First-principles data

r²SCAN+rVV10 gives Eu3Ga2As4 (C2/c) a volume of 25 Å³/atom.
r²SCAN predicts that Ca<sub>4</sub>In<sub>3</sub> (R-3) has a volume of 30 Å³/atom.
r²SCAN predicts that LiCd<sub>2</sub>InS<sub>4</sub> (I-42m) has a volume of 24 Å³/atom.
r²SCAN+rVV10 gives germanium telluride (Cmcm) a volume of 28 Å³/atom. Experimentally, GeTe (Fm-3m) has a volume of 27.16 Å³/atom (diffraction).
r²SCAN gives CaEuAuAs (F-43m) a volume of 25 Å³/atom.
r²SCAN predicts that Y<sub>2</sub>AgZn<sub>16</sub> (R3m) has a volume of 16 Å³/atom.
r²SCAN predicts that Na<sub>3</sub>PtSc<sub>3</sub>O<sub>8</sub> (R-3m) has a volume of 12 Å³/atom.
r²SCAN predicts that double perovskite LiPr<sub>2</sub>RuO<sub>6</sub> has a volume of 12 Å³/atom.